First-principles data

r2SCAN run on Mn₀.₅V₀.₅B in Cmcm, disordered solid solution finished: ⟨dNN(V–B)⟩ = 2.23 angstrom, ⟨dNN(Mn–B)⟩ = 2.22 angstrom
r2SCAN+rVV10 run on C₁₀H₁₃O₁₁Pr(111) slab in P1̄, outermost layer H, subsurface H₂O finished: surface energy σ = 0.32 J/m^2
HSE06 run on CaMgB14 in Imma, (010) surface, ending in CaMg over B, from the bulk band edges finished: EA = 2.21 eV
HSE06 run on ferroelectric orthorhombic HfO₂, zirconium-tantalum pair (Zr_Hf–Ta_Hf) (remark: some electrons of Ta_Hf–Zr_Hf(-5) may be the host's own; Ta_Hf–Zr_Hf(-5) may not be converged) finished: spin magnetic moment in the -5 charge state = 0 μ_B
HSE06 run on ZnGaInO₄ in P2/m, vacancy-zinc pair (V_O–Zn_Ga), an ordered alloy finished: (1+/1−) transition level above the valence band = 2.93 eV, (1+/1−) transition level below the conduction band = 0.05 eV
HSE06 run on SmKS₂(0001) slab in R3̄m, outermost layer a half-occupied layer of K, subsurface S, from the bulk band edges (remark: 4f levels left out) finished: EA = -0.47 eV
HSE06 run on SrSiO₃ in Pm3̄m, nitrogen-for-oxygen substitution finished: (1+/0) donor level above the valence band = 1.08 eV, (1+/0) donor level below the conduction band = 3.64 eV, (0/1−) acceptor level above the valence band = 2.00 eV, (0/1−) acceptor level below the conduction band = 2.71 eV
r2SCAN with HSE06 band edges run on cubic BaF₂, barium monovacancy (remark: further charges may be stable) finished: N_unpaired (q = -1) = 1, N_unpaired (q = -2) = 0.00
r2SCAN+rVV10 with HSE06 band edges run on C₆H₇NO₂S in Pc, hydrogen monovacancy, site 2a at 0.93 0.14 0.53 finished: (1+/0) donor level above the valence band = 0.09 eV, (1+/0) donor level below the conduction band = 4.83 eV, (0/1−) acceptor level above the valence band = 3.59 eV, (0/1−) acceptor level below the conduction band = 1.33 eV
r2SCAN+rVV10 with HSE06 band edges run on chalcopyrite SnCdAs₂ in I4̄2d, antisite cadmium on the tin sublattice, in the growth that favours it most (remark: further charges may be stable) finished: defect formation energy of the -1 charge state for EF at the valence band edge = 1.49 eV, defect formation energy of the -2 charge state for EF at the valence band edge = 1.64 eV
r2SCAN run on RuCr₂Sr₆O₁₂(110) slab in C2/m, outermost layer O, subsurface Sr, O, CrO, O, Sr, O, Sr, O and RuO finished: work function = 3.77 eV
r2SCAN run on La₂CF₂(011̄1) slab in P3̄m1, outermost layer F, subsurface La, from the bulk band edges finished: ionization energy = 3.15 eV
r2SCAN run on cubic Laves phase LaAl2 in Fd-3m, dilute Si solute (remark: it replaces Al) finished: ΔH_sol at saturation = 0.71 eV, solute relaxation volume = -4.3 Å³ per solute atom
r2SCAN run on Ca2PtRhO6 in C2/m, (001) surface, ending in CaO over O, from the bulk band edges finished: EA = 3.40 eV
r2SCAN run on Ni₁₂Hf₂P₇ in P6̄, neutral phosphorus monovacancy, site 1e at 2/3 1/3 0, P-rich finished: defect formation enthalpy ΔHf = 1.68 eV
r2SCAN with HSE06 band edges run on Sn₂OCN₂ in Pccn, silicon-for-nitrogen substitution finished: no-phonon line energy for electron trapping by the defect in charge state 0 = 1.13 eV, Franck–Condon relaxation energy on electron trapping by the 0 charge state = 0.53 eV, average phonon energy for electron capture in charge state 0 = 52 meV, S (Huang–Rhys, lower bound) for e⁻ capture at q = 0 = 10.1, classical activation energy for non-radiative electron capture by a centre of charge 0 = 0.17 eV, luminescence band maximum for radiative capture of an electron by the defect with charge 0 = 0.60 eV
HSE06 run on orthorhombic PdS2 in Pbca, interstitial H finished: (1+/1−) transition level above the valence band = 0.43 eV, (1+/1−) transition level below the conduction band = 0.43 eV
r2SCAN with HSE06 band edges run on Ba3Zr2O7 in I4/mmm, Zr vacancy (remark: further charges may be stable) finished: (3−/4−) transition level above the valence band = 1.95 eV, (3−/4−) transition level below the conduction band = 2.74 eV
r2SCAN with HSE06 band edges run on hexagonal Ga₂S₃ in P6₁, magnesium-for-gallium substitution, site 6a at 0.01 0.33 0 finished: emission linewidth at 300 K for electron capture by the 0 charge state = 0.43 eV
HSE06 run on Zn8TeSe7 in F-43m, (100) surface, ending in half a plane of Zn over TeSe3, from the bulk band edges finished: ionization energy = 5.71 eV
HSE06 run on WSSe in P6₃/mmc, disordered solid solution finished: computed band gap with SOC = 1.48 eV, computed min. direct gap = 2.08 eV, computed band gap bowing parameter = 0.00 eV [observed: WSSe (P3m1): optical gap 1.89 eV (film, 1 layer, 4 K, reflectance contrast and photoluminescence); WSSe (alloy, P63/mmc): optical gap 1.77 eV (1 layer, micro-photoluminescence peak)]
r2SCAN with HSE06 band edges run on 3C-SiC, aluminum-for-carbon substitution (remark: further charges may be stable) finished: PL FWHM (300 K, hole capture, initial charge -1) = 0.38 eV
r2SCAN run on Ca2RhCu3 in R-3m, dilute Sc solute (remark: it replaces Ca) finished: ΔH_sol at saturation = 0.70 eV, solute relaxation volume = -5.4 Å³ per solute atom
r2SCAN+rVV10 run on Pt₀.₂₅W₀.₇₅Se₂ in P6₃/mmc, disordered solid solution (remark: The cell didn't keep the structure that is given, since its atoms lie 0.35 Å (rms) from their sites, so its values are those of a distorted form) finished: mean atomic volume = 21.8 A^3/atom
r2SCAN+rVV10 with HSE06 band edges run on GaNa₃K₆Sb₄ in P6₃/mmc, carbon-for-antimony substitution, site 6h at 0.48 0.96 0.25 finished: N_unpaired (q = +2) = 1, N_unpaired (q = 0) = 1, N_unpaired (q = -1) = 0.00
r2SCAN run on chalcopyrite MgSiAs2 in I-42d, (001) surface, ending in half a plane of As over MgSi finished: occupied surface-state energy relative to the VBM = 0.43 eV, energy of the lowest unoccupied surface state below the CBM = 0.48 eV, average surface stress (fxx + fyy)/2 (positive in tension) = 1.2 N/m
HSE06 run on ZrHfO₄ in Pc, yttrium-lanthanum pair (Y_Hf–La_Hf), an ordered alloy (remark: the host may rearrange around La_Hf–Y_Hf(+2); the host may rearrange around La_Hf(+1); the host may rearrange around Y_Hf(+1)) finished: association energy for La_Hf¹⁺ + Y_Hf¹⁺ ⇌ (La_Hf-Y_Hf)²⁺ (> 0 is attractive) = 0.83 eV
r2SCAN run on Au₁₁Mn₃(001) slab in C2/m, outermost layer a half-occupied layer of Au, subsurface Au, Mn, Au, Au, Au, Au, Mn, Au, Au, Au and Mn finished: work function = 4.78 eV
r2SCAN+rVV10 with HSE06 band edges run on CsRbPtH2 in R3m, H vacancy, site 3a at 0 0 0.83, in the growth that favours it most finished: defect formation energy at mid-gap = 0.83 eV
r2SCAN with HSE06 band edges run on Al₂BeSiN₄ in I4̄2m, carbon-for-nitrogen substitution finished: (3+/1+) transition level above the valence band = 0.03 eV, (3+/1+) transition level below the conduction band = 4.66 eV, (1+/0) donor level above the valence band = 1.27 eV, (1+/0) donor level below the conduction band = 3.42 eV, (0/1−) acceptor level above the valence band = 2.27 eV, (0/1−) acceptor level below the conduction band = 2.42 eV
r2SCAN run on Nb₈La₃O₂₄(100) slab in C2/m, outermost layer a half-occupied layer of O, subsurface Nb₂O₂ finished: work function = 3.51 eV
r2SCAN+rVV10 run on PbLiKO₂ in C2/m finished: computed min. direct gap = 2.91 eV, computed band gap with SOC = 2.63 eV